Computed values

With DFT-PBE, we obtain for ZrNbN<sub>2</sub> (P-6m2) (-1.5% equibiaxial strain in (0001)) a lattice parameter a of 3.024 angstrom, a c-axis lattice parameter of 5.613 angstrom, a mass per unit volume of 7.924 g/cc, an average nearest-neighbor distance ⟨d<sub>NN</sub>⟩ of 2.221 angstrom, a shortest Nb–neighbor distance in the first coordination shell of 2.202 angstrom and a longest Nb bond length in the first coordination shell of 2.202 angstrom.
Calculations on Ge<sub>3</sub>SiO<sub>8</sub> (C2/m) with PBE0@PBE yield a calculated band-gap energy of 4.92 eV.
With WC, we obtain for tungsten(VI) oxide (Pm-3m) (under uniaxial strain of -3% in the [110] direction) an E<sub>strain</sub> of 9.028 meV per atom and an axial stress under uniaxial loading (tensile positive) of -6.883 GPa.
With GFN1-xTB (tight binding), we obtain for InGa<sub>4</sub>As<sub>5</sub> (R3m) a lowest q = 0 optical phonon frequency ν<sub>opt</sub> (minus sign if imaginary) of 22.97 1/cm.
Calculations on magnesium orthogermanate (P-3m1) with rigid-ion Morse (force field) yield a lowest q = 0 optical phonon frequency ν<sub>opt</sub> (minus sign if imaginary) of 47.65 1/cm.
Calculations on a two-dimensional (2D) nanosheet of Ga<sub>2</sub>SeS with r2SCAN+D3(BJ) yield a heat of formation of -0.70 eV atom⁻¹.
Calculations on Ga<sub>6</sub>Al<sub>2</sub>P<sub>7</sub>As (P3m1) with GFN1-xTB (tight binding) (remark: without LO-TO splitting) yield a highest optical phonon frequency at Γ of 407 1/cm.
With DFT-PBEsol, we obtain for Zr<sub>5</sub>Ge<sub>3</sub> (P6<sub>3</sub>/mcm) (under uniaxial strain of +2% in the [0001] direction) a mean strain normal to the load axis of -0.304 %.
With DFT-PBE, we obtain for Fe<sub>3</sub>Al<sub>3</sub>Se<sub>4</sub>O<sub>4</sub> (R3m) a calculated band-gap energy of 0.00 eV.
With MACE-MPA-0 (machine-learned potential), we obtain for ScB<sub>3</sub>N<sub>4</sub> (P-43m) a cell volume per atom of 7.8 Å3/atom.
With DFT-PBE, we obtain for Zr<sub>2</sub>GeO<sub>6</sub> (P-3m1) a mass per unit volume of 6.099 g/cc, an average nearest-neighbor distance ⟨d<sub>NN</sub>⟩ of 2.121 angstrom, a lattice parameter a of 3.569 angstrom, a c-axis lattice parameter of 8.666 angstrom and an average nearest-neighbor distance at the 8-coordinate Ge site of 2.117 angstrom.
With DFT-PBEsol, we obtain for PbSn (R-3m) a N(E) within ~0.2 eV of E<sub>F</sub> of 0.519 states/eV per atom and an average electron speed at the Fermi level of 13.26 10⁵ m/s.
With DFT-PBE, we obtain for Sc<sub>2</sub>Co<sub>2</sub>Ni (Cmce) a calculated lowest unoccupied minus highest occupied band energy on the Brillouin-zone sampling grid (can exceed the band gap, 0 if smaller than 0.1 eV) of 0.00 eV.
With DFT-PBEsol, we obtain for CoNiGe2Si2 (R-3m) a lattice parameter a of 3.870 angstrom, a c-axis lattice parameter of 19.11 angstrom, a mass per unit volume of 6.409 g/cc, an average nearest-neighbor distance ⟨d<sub>NN</sub>⟩ of 2.345 angstrom, a shortest Ge–neighbor distance in the first coordination shell of 2.328 angstrom and a longest Ge bond length in the first coordination shell of 2.394 angstrom.
With PET-OMat-S (machine-learned potential), we obtain for AuCrTe<sub>2</sub> (P-3m1) a cell volume per atom of 23.7 Å3/atom.
Calculations on BeZnO<sub>2</sub> (P3m1) (-1.5% equibiaxial strain in (0001)) with GW (G0W0@PBE) yield a calculated band-gap energy of 3.97 eV.
Calculations on dyscrasite (Ag<sub>3</sub>Sb) (Pmm2) with AM05 yield a heat of formation of 0.06 eV atom⁻¹. Experiment gives it a formation enthalpy of -0.5199 kJ/mol (powder, EMF).
Calculations on B20 manganese monosilicide (-2.4% equibiaxial strain in (001)) with DFT-PBE yield a N(E) within ~0.2 eV of E<sub>F</sub> of 0.672 states/eV per atom, a spin polarization near the Fermi level of -36.76 % and a maximum local spin moment of 0.932 Bohr magnetons. As measured, unstrained MnSi (cubic B20, P213) has an ordered moment of 0.4 μB (for Mn, 0 K).
With DFT-PBEsol, we obtain for RbPb<sub>2</sub>PBr<sub>2</sub> (P-6m2) (+2% equibiaxial strain in (0001)) (remark: doubtful: the gap is so narrow that the bands may be crossed or inverted) a calculated direct band gap of 0.061 eV.
With DFT-r2SCAN, we obtain for SnO2 (P3221) (remark: doubtful: it includes the strain energy of another functional's geometry) a heat of formation of -1.50 eV atom⁻¹. Experiment gives SnO2 (tetragonal, P42/mnm) a formation enthalpy of -577.6 kJ/mol (298.15 K).
With DFT-r2SCAN, we obtain for příbramite (copper antimony diselenide) (Pnma) a cell volume per atom of 24.0 Å3/atom.
Calculations on SnPbSi6 (R3m) with MACE-MPA-0 (machine-learned potential) yield an incompressibility of 60 GPa.
Calculations on calcium metagermanate (Pnma) (same cell size and shape as CaHfO<sub>3</sub>) with DFT (LDA) yield a calculated direct band gap of 1.274 eV.
With DFT-r2SCAN, we obtain for zinc-blende aluminium phosphide (under uniaxial strain of +3.6% in the [110] direction) a hole eff. mass (directional harmonic avg.) of 0.361 m₀, an E<sub>strain</sub> of 10.66 meV per atom and an axial stress under uniaxial loading (tensile positive) of 4.561 GPa.
Calculations on Ta<sub>2</sub>Nb<sub>2</sub>TiC<sub>5</sub> (Cm) with PET-OMAD-S (machine-learned potential) (remark: without LO-TO splitting) yield a highest optical phonon frequency at Γ of 685 1/cm.
With DFT-PBE, we obtain for gallium(III) arsenide (P6<sub>3</sub>/mmc) a cell volume per atom of 20.0 Å3/atom. When GaAs (F-43m) is measured, the volume is 22.59 Å³/atom (diffraction).
Calculations on Sb<sub>2</sub>Se<sub>2</sub>Te (R3m) (+1% equibiaxial strain in (0001)) with HSE06@PBE (remark: doubtful: the step to a band edge, which was taken from another method's bands, may not hold here) yield a calculated direct band gap of 0.155 eV.
Calculations on Ti<sub>2</sub>NbMoSi<sub>4</sub> (Pmm2) with vdW-DF-cx yield a heat of formation of -0.44 eV atom⁻¹.
Calculations on NiFe (R-3m) with DFT-PBEsol yield a N(E) within ~0.2 eV of E<sub>F</sub> of 0.896 states/eV per atom, an average electron speed at the Fermi level of 3.531 10⁵ m/s, a spin polarization near the Fermi level of -46.36 % and a maximum local spin moment of 2.428 Bohr magnetons. In experiments on NiFe (alloy, Fm-3m), the ordered moment is 2.6 μB (for Fe, neutron diffuse scattering).
Calculations on FeGa<sub>2</sub>Te<sub>4</sub> (P-42m) with DFT-PBEsol (remark: not the ground state) yield a heat of formation of -0.11 eV atom⁻¹.
With DFT-PBEsol, we obtain for iron monosilicide (P6<sub>3</sub>/mmc) (input structure: wurtzite (B4)) a cell volume per atom of 14.9 Å3/atom.
With HSE06@PBE, we obtain for Cd<sub>3</sub>ZnSe<sub>4</sub> (P3m1) (+4.5% [11-20]/[1-100] shear strain) a calculated direct band gap of 1.268 eV.